Simulation summary

rhombohedral CdAlSbS in R3m, (11-20) surface plane, 10.6 Å thin film | HSE06 hybrid DFT | ionization potential 5.55 eV
In3AlN3P in P3m1, (11-20) surface, 8.9 Å film | HSE06 hybrid DFT | ionization potential 5.02 eV
cubic Rb2OsF6 in Fm-3m, (110) surface plane, 12.2 Å thin film | HSE06 hybrid DFT | ionization potential 5.73 eV
orthorhombic Ag2SnSe2Te in Cmc21, (010) surface plane, 7.5 Å thin film | HSE06 hybrid DFT | ionization potential 5.61 eV
Sn2S3, neutral Sn-on-S antisite (3-fold site) in a sheet, 30-atom cell | HISS (remark: doubtful) | ionization potential 5.72 eV
ceria (CeO2) in Fm-3m, (311) surface plane, 9.8 Å thin film | mTASK | ionization potential 4.97 eV [measured: CeO2 (Fm-3m): ionisation energy = 7.6 eV (film, (100) face, photoelectron spectroscopy)]
orthorhombic Sr2Pb in Pnma, (001) surface plane, 10.1 Å thin film | r2SCAN meta-GGA | ionization potential 2.64 eV
tetragonal In2GaP2Sb in I-4m2, (100) surface plane, 10.5 Å thin film | GGA-PBEsol | ionization potential 4.55 eV
rhombohedral CdGaAsS in R3m, (11-20) surface plane, 16.2 Å thin film | PBEsol+D3(BJ) | ionization potential 5.32 eV
ZrF4 in Ccce, sheet, 1 layer | DFT-LDA | ionization potential 10.18 eV
triclinic Lu4Hf3O12 in P-1, (110) surface plane, 7.8 Å thin film | HSE12s | ionization potential 7.27 eV
orthorhombic Rb2CuTaSe4 in Fddd, (010) surface plane, 6.9 Å thin film | optB88-vdW | ionization potential 4.38 eV